DFT results

When ZrNb5N6 in C2/m is calculated with DFT-PBEsol, the volume is 11 Å³/atom.
We ran DFT-PBEsol on tetragonal ordered Ta$_{0.75}$Nb$_{0.25}$C in I4/mmm, tetragonal and found that its volume is 11 Å³/atom.
We ran rev-vdW-DF2 on monoclinic ZnSnO$_2$ in Pm, monoclinic and found that its volume is 15 Å³/atom.
When orthorhombic Ru$_{11}$Ir in Pmm2, orthorhombic is calculated with RPBE, the volume is 14 Å³/atom.
We ran PW91 on trigonal ordered Ge$_{0.75}$Si$_{0.25}$ in P3m1, trigonal and found that its volume is 23 Å³/atom.
When bct elemental tin in I4/mmm, tetragonal is calculated with DFT (r2SCAN), the volume is 27 Å³/atom. Experimentally, Sn (I4/mmm) has a volume of 29.51 Å³/atom (diffraction).
We ran PET-OMAD-S (machine-learned potential) on tetragonal ordered BeSe$_{0.25}$Te$_{0.75}$ in P$\bar{4}$m2, tetragonal and found that its volume is 21 Å³/atom.
When trigonal W$_2$MoO$_9$ in P$\bar{3}$m1, trigonal ((11$\bar{2}$0) biaxial strain, ε = +2.4%) is calculated with DFT-PBEsol, the volume is 14 Å³/atom.
We ran rev-vdW-DF2 on monoclinic PtPdTe$_2$S$_2$ in Pm, monoclinic ((001) biaxial strain, ε = -0.8%) and found that its volume is 21 Å³/atom.
We ran DFT-PBE on Li2Pd3SN8 in R-3m and found that its volume is 11 Å³/atom.
When Ga3AlN4 in Cm (+2% biaxial strain in the (001) plane) is calculated with PET-OMat-S+D3(BJ) (machine-learned potential), the volume is 12 Å³/atom.
We ran DFT-PBEsol on hexagonal KBeSb in P6$_3$/mmc, hexagonal and found that its volume is 27 Å³/atom.
When monoclinic Hf$_2$ZrTaSe$_8$ in P2/m, monoclinic ([010] axis strained uniaxially by +0.5%) is calculated with r2SCAN+D3(BJ), the volume is 24 Å³/atom.
When orthorhombic CdAgPO$_4$ in Cmcm, orthorhombic ((001) biaxial strain, ε = -0.5%) is calculated with PET-OMAD-S (machine-learned potential), the volume is 12 Å³/atom.
When AuPdAl4 in Cccm is calculated with DFT-PBEsol, the volume is 16 Å³/atom.
We ran DFT-PBEsol on trigonal SnSi$_5$Ge$_6$ in P3m1, trigonal ((0001) biaxial strain, ε = -1.5%) and found that its volume is 22 Å³/atom.
When MoOsK₂O₆ in #123 is calculated with PET-OMat-S (machine-learned potential), the volume is 12 Å³/atom.
When monoclinic TaVO$_5$ in P2$_1$/m, monoclinic is calculated with DFT (r2SCAN), the volume is 13 Å³/atom. In the lab, TaVO5 (Pnma) shows a volume of 16.19 Å³/atom (diffraction).
When rhombohedral YSc$_2$In$_2$N$_5$ in R$\bar{3}$m, rhombohedral ((11$\bar{2}$0) biaxial strain, ε = +0.5%) is calculated with DFT-PBEsol, the volume is 12 Å³/atom.
When Li3As in Fm-3m is calculated with DFT-PBEsol, the volume is 14 Å³/atom. In the lab, Li3As (P63/mmc) shows a volume of 16.27 Å³/atom (diffraction).
We ran TPSS on SiC3 in P-4m2 (+4.5% biaxial strain in the (001) plane) and found that its volume is 9 Å³/atom.
We ran DFT (r2SCAN) on monoclinic WSiC$_2$ in Cm, monoclinic ((001) biaxial strain, ε = -0.8%) and found that its volume is 11 Å³/atom.
When trigonal Si$_3$CSn$_2$ in P3m1, trigonal ((0001) biaxial strain, ε = +1.5%) is calculated with DFT (LDA), the volume is 20 Å³/atom.
When tetragonal RuNiAl$_2$ in P4/mmm, tetragonal is calculated with WC, the volume is 13 Å³/atom.
When cuprite-type argentous oxide is calculated with PBE+D3(BJ), the volume is 18 Å³/atom. Experiment gives Ag2O (Pn-3m) a volume of 17.98 Å³/atom (diffraction).
When Ba2ZrTiO6 in Fm-3m (+1% biaxial strain in the (001) plane) is calculated with SCAN, the volume is 14 Å³/atom.
When GeSi5C5Sn in R3 (+2% biaxial strain in the (0001) plane) is calculated with DFT-PBEsol, the volume is 13 Å³/atom.
When GaN (gallium mononitride) is calculated with PBE+D3, the volume is 12 Å³/atom. Measurements on GaN (P63mc) find a volume of 11.52 Å³/atom (diffraction).
When LiSb in P4/mmm is calculated with DFT-PBEsol, the volume is 21 Å³/atom.
We ran DFT-PBEsol on WMo3 in P4/mmm and found that its volume is 15 Å³/atom.
We ran DFT-PBEsol on cubic LuMg$_3$ in Pm$\bar{3}$m, cubic and found that its volume is 24 Å³/atom.
When tetragonal ordered Ba$_{0.5}$Sr$_{0.5}$TiO$_3$ in P4mm, tetragonal is calculated with SevenNet-0+D3(BJ) (machine-learned potential), the volume is 13 Å³/atom.